* InGaO<sub>3</sub> II: DD-r2SCANH with spin-orbit coupling calculated band gap 4.3 eV; vs measured: InGaO3 (β-Ga2O3 type, C2/m): band gap = 3.3 eV (approximate)
* Na<sub>2</sub>SrNb<sub>2</sub>O<sub>7</sub> [I4/mmm]: r2SCAN+rVV10 calculated band gap 1.9 eV
* double perovskite Sr2MgUO6: HSE06 calculated band gap 4.1 eV
* ZnAlAsS [Pmn2<sub>1</sub>]: r2SCAN calculated band gap 2.2 eV
* LaAsS [Pnma]: DD-RSH-CAM with spin-orbit coupling calculated band gap 0.5 eV
* AgIn3As2S2 [P-4m2]: HSE06 calculated band gap 0.7 eV
* Sr<sub>5</sub>Cd<sub>3</sub> [I4/mcm]: r2SCANh calculated band gap 0.0 eV
* Sn<sub>3</sub>WO<sub>6</sub> [R-3]: HSE06 calculated band gap 1.2 eV
* LiBaN [Pnma]: DD-RSH-CAM with spin-orbit coupling calculated band gap 1.5 eV
* AuSi<sub>15</sub>C<sub>16</sub> [Cm]: HSE06 calculated band gap 1.1 eV
* RbLaW<sub>2</sub>O<sub>8</sub> [C2/m]: r2SCAN+rVV10 calculated band gap 4.1 eV
* Tl<sub>3</sub>DySe<sub>3</sub> [P2<sub>1</sub>/m]: HSE06 (remark: 4f levels left out) calculated band gap 1.4 eV
* SmCrO4Br [C2/m]: r2SCAN+rVV10 (remark: 4f levels left out) calculated band gap 0.8 eV
* Zn<sub>16</sub>Ga<sub>7</sub>BO<sub>16</sub>N<sub>8</sub> [Pm]: B3LYP calculated band gap 3.0 eV
* PbMgCdO4 [P4122]: HSE06 calculated band gap 2.1 eV
* Be<sub>8</sub>Si<sub>8</sub>Sb<sub>15</sub>N [C2]: HSE06 calculated band gap 0.6 eV
* NaPd<sub>2</sub> [Fd-3m]: r2SCAN calculated band gap 0.0 eV
* PbBi<sub>3</sub>S<sub>6</sub> [Cmc2<sub>1</sub>]: r2SCAN+rVV10 calculated band gap 0.0 eV
* K<sub>3</sub>V<sub>5</sub>O<sub>14</sub> [P31m]: HSE06 calculated band gap 3.5 eV
* AgZn<sub>2</sub>InTe<sub>4</sub> [I-4]: HSE06 calculated band gap 1.3 eV
* AgGaTe<sub>2</sub> [P-4m2]: HSE06 calculated band gap 0.6 eV; vs measured: AgGaTe2 (I-42d): band gap = 1.15 eV
* Mg<sub>3</sub>CdS<sub>4</sub> [P-43m]: HSE06 calculated band gap 3.8 eV
* Al<sub>2</sub>CO [R-3m]: HSE06 calculated band gap 1.8 eV
* La<sub>2</sub>SiP [Cmcm]: HSE06 calculated band gap 0.0 eV